Formula, Symmetry, Case, measured, Functional, Remark, Result
LiCrS2, No. 12, biaxially strained by +1.6% in the (001) plane, "unstrained LiCrS2 (P-3m1): ordered moment 2.26 μB (powder, for Cr, neutron diffraction)", r2SCAN meta-GGA, -, maximum spin magnetic moment on a single atom 2.892 μB
NaNdO2, No. 141, -, -, r2SCAN meta-GGA, -, maximum spin magnetic moment on a single atom 2.919 μB
CdI2-type FeI2, -, -, "ordered moment 3.7 μB (CdI2 type, for Fe)", rev-vdW-DF2, -, maximum spin magnetic moment on a single atom 3.339 μB
VO2, No. 141, -, -, DFT (PBEsol), doubtful, maximum spin magnetic moment on a single atom 1.048 μB
Sr3Co2O5Cl2, No. 139, biaxially strained by -1% in the (001) plane, -, DFT (PBEsol), doubtful, maximum spin magnetic moment on a single atom 1.186 μB
VCr2O3F3, Pmn21, -, -, r2SCAN meta-GGA, -, maximum spin magnetic moment on a single atom 2.960 μB
Zr2CoSi2, C2/m, -, -, DFT (PBE), -, maximum spin magnetic moment on a single atom 0.000 μB
Rb4Fe3ZnF12, R-3m, -, -, r2SCAN meta-GGA, -, maximum spin magnetic moment on a single atom 3.700 μB
rosiaite-type NiSb2O6, P-31m, -, "NiSb2O6 (P42/mnm): ordered moment 1.6 μB (for Ni, 1.5 K, neutron powder diffraction)", HSE03, -, maximum spin magnetic moment on a single atom 1.770 μB
MnS, No. 36, +1% uniaxial strain parallel to [001], "unstrained MnS (α, Fm-3m): ordered moment 5 μB (for Mn, 4.2 K)", DFT (PBEsol), -, maximum spin magnetic moment on a single atom 3.878 μB; strain energy 0.354 meV/atom; applied uniaxial stress (σ > 0 for tension) 0.599 GPa
Hf2V2Pd4Si7, No. 139, -, -, DFT (PBE), -, maximum spin magnetic moment on a single atom 0.280 μB
colquiriite-type LiCaCrF6, -, -, -, PBEsol+U, -, maximum spin magnetic moment on a single atom 2.769 μB